Simulation summary

Calculations on FeSrGe in Cmcm, orthorhombic with GGA-PBE yield a largest spin moment on one atom of 2.610 μB.
Calculations on CuCdMg₄O₆ in P2/m, monoclinic with mBJ yield a largest spin moment on one atom of 0.754 μB.
With GGA-PBE, we obtain for CuBaF₄ in Cmc2₁, orthorhombic ((001) in-plane biaxial strain of -1.5%) a largest spin moment on one atom of 0.725 μB, an energy relative to the unstrained cell of 1.955 meV/atom and a mean in-plane stress, positive in tension of -1.156 GPa.
Calculations on GaCrHg₄O₇ in P6₃/mmc, hexagonal with PBE+U yield a largest spin moment on one atom of 3.090 μB.
Calculations on AlFeBi₂O₆ in R3, rhombohedral ((0001) in-plane biaxial strain of +3%) with PBEsol0 (remark: not the ground state) yield a largest spin moment on one atom of 4.193 μB.
Calculations on ScFeLa₂O₆ in R3̄, rhombohedral with GGA-PBE (remark: doubtful) yield a largest spin moment on one atom of 0.933 μB.
With SCAN, we obtain for NiPS₃ (nickel hexathiohypodiphosphate) in C2/m, monoclinic ((001) in-plane biaxial strain of +0.5%) a largest spin moment on one atom of 1.379 μB. As measured, unstrained NiPS3 (monoclinic layered honeycomb, C2/m) has an ordered moment of 1.05 μB (for Ni, quoted from earlier experiment).
With GGA-PBE, we obtain for Fe₂LuO₄ in C2/m, monoclinic ((001) in-plane biaxial strain of -2%) a largest spin moment on one atom of 3.566 μB, an energy relative to the unstrained cell of 7.594 meV/atom and a mean in-plane stress, positive in tension of -4.112 GPa.
Calculations on NiNa₂F₅ in C2/m, monoclinic with PBE+U yield a largest spin moment on one atom of 2.300 μB.
Calculations on NiNaKF₅ in C2/m, monoclinic with r²SCAN yield a largest spin moment on one atom of 2.160 μB.
Calculations on Na2TiCr2O7 in Fmmm with PBE+U yield a largest spin moment on one atom of 2.420 μB.
Calculations on double perovskite strontium copper tellurate (biaxially strained by +2.4% in the (001) plane, cell otherwise fixed) with GGA-PBEsol yield a largest spin moment on one atom of 0.585 μB, an energy relative to the unstrained cell of 12.93 meV/atom and a mean in-plane stress, positive in tension of 6.843 GPa. When unstrained Sr2CuTeO6 (tetragonal double perovskite, I4/m) is measured, the ordered moment is 0.69 μB (powder, for Cu, 1.5 K, neutron diffraction).